Calculated properties

crystal & space group & case & functional & remark & top zone-centre optical mode [cm⁻¹] & lab value \\
\hline
SrWO$_{2}$Se & P4/mmm & - & DFT (LDA) & without LO-TO splitting & 550 & - \\
CuAgCl2 & P4/mmm & - & MACE-MPA-0+D3(BJ) (machine-learned potential) & without LO-TO splitting & 237 & - \\
Sn$_{2}$NF$_{4}$Cl & Pmmm & - & PET-MAD-S 1.6 (machine-learned potential) & without LO-TO splitting & 823 & - \\
titanium monosilicide & Cmmm & +4.5% biaxial strain in the (001) plane & DFT (LDA) & without LO-TO splitting & 359 & - \\
germanium monosulfide & R3m & -3% biaxial strain in the (0001) plane, other dimensions held & rev-vdW-DF2 & without LO-TO splitting & 197 & - \\
MoSe2 & - & sheet, -1% biaxial strain in its plane & DFT-PBEsol & without LO-TO splitting & 359 & - \\
silver tungstate & Fd$\bar{3}$m & - & SevenNet-l3i5 (machine-learned potential) & without LO-TO splitting & 836 & highest zone-centre phonon 912 cm⁻¹ (powder, micro-Raman) \\
SrSn$_{2}$As$_{2}$ & R$\bar{3}$m & -0.8% biaxial strain in the (0001) plane & MACE-MPA-0 (machine-learned potential) & without LO-TO splitting & 179 & - \\
strontium hafnate & R3m & - & DFT-PBEsol & without LO-TO splitting & 597 & - \\
LaSc2N3 & P-3m1 & - & DFT-PBE & without LO-TO splitting & 564 & - \\
AuAg$_{2}$Sb & P$\bar{6}$m2 & - & MACE-MPA-0 (machine-learned potential) & without LO-TO splitting & 133 & - \\
TaNbP$_{2}$ & Imm2 & +1.2% biaxial strain in the (010) plane & DFT-r2SCAN & without LO-TO splitting & 393 & - \\
CuBiSCl$_{2}$ & Cmcm & - & MACE-MPA-0 (machine-learned potential) & without LO-TO splitting & 328 & - \\
antifluorite magnesium germanide & Fm$\bar{3}$m & - & TPSS & without LO-TO splitting & 254 & - \\
aluminum oxychloride & Pmmn & +2% uniaxial strain along [100], other dimensions held & MACE-MPA-0+D3(BJ) (machine-learned potential) & without LO-TO splitting & 762 & - \\
calcium stannate & R$\bar{3}$ & - & DFT-PBEsol & without LO-TO splitting & 601 & - \\
2H-gallium antimonide & - & - & DFT-r2SCAN & without LO-TO splitting & 226 & GaSb (zinc blende, F-43m): highest zone-centre phonon 225.6 cm⁻¹ (Raman scattering) \\
Mo2TiVO8 & Pmmm & - & PET-OMat-S (machine-learned potential) & doubtful: it relaxed to a cell whose proportions differ from the given one's by over 8%; without LO-TO splitting & 745 & - \\
Ni2AgSn & Fm-3m & - & MACE-MPA-0 (machine-learned potential) & without LO-TO splitting & 166 & - \\
B2 AlRu & Pm-3m & - & RPBE & without LO-TO splitting & 302 & - \\
wurtzite silicon carbide & - & +1.5% biaxial strain in the (0001) plane & GFN1-xTB (tight binding) & without LO-TO splitting & 704 & unstrained SiC (3-layer polytype, F-43m): highest zone-centre phonon 795 cm⁻¹ (Raman) \\
MgCdZnO$_{3}$ & Imm2 & - & DFT-PBE & without LO-TO splitting & 531 & - \\
Cd$_{2}$SSe & Pmn2$_{1}$ & - & DFT-PBEsol & without LO-TO splitting & 284 & - \\
SnSiC$_{2}$ & P$\bar{4}$m2 & -1% biaxial strain in the (100) plane & DFT-PBEsol & without LO-TO splitting & 719 & - \\
Pt3Zn & Pm-3m & on the lattice of Ag3Zn & AM05 & without LO-TO splitting & 161 & - \\
hafnium silicate & I4$_{1}$md & - & DFT-PBE & without LO-TO splitting & 864 & HfSiO4 (I41/amd): highest zone-centre phonon 1022 cm⁻¹ (powder, Raman spectroscopy) \\
Zr$_{4}$CBi$_{4}$ & I4/mmm & - & DFT-PBEsol & without LO-TO splitting & 441 & - \\
HfTi$_{3}$Se$_{8}$ & Cm & - & SevenNet-l3i5 (machine-learned potential) & without LO-TO splitting & 305 & - \\
BaSrNI & R3m & - & SevenNet-l3i5 (machine-learned potential) & without LO-TO splitting & 307 & - \\
NbW3Se8 & P-6m2 & +3% biaxial strain in the (0001) plane, other dimensions held & r2SCAN+rVV10 & without LO-TO splitting & 304 & - \\
Ga2PSb & P3m1 & on the lattice of In2PSb & MACE-MPA-0 (machine-learned potential) & without LO-TO splitting & 269 & - \\
wurtzite HgTe & P63mc & - & DFT-PBEsol & without LO-TO splitting & 136 & HgTe (zinc blende, F-43m): highest zone-centre phonon 116 cm⁻¹ (film, 1.5 K, resonant Raman scattering) \\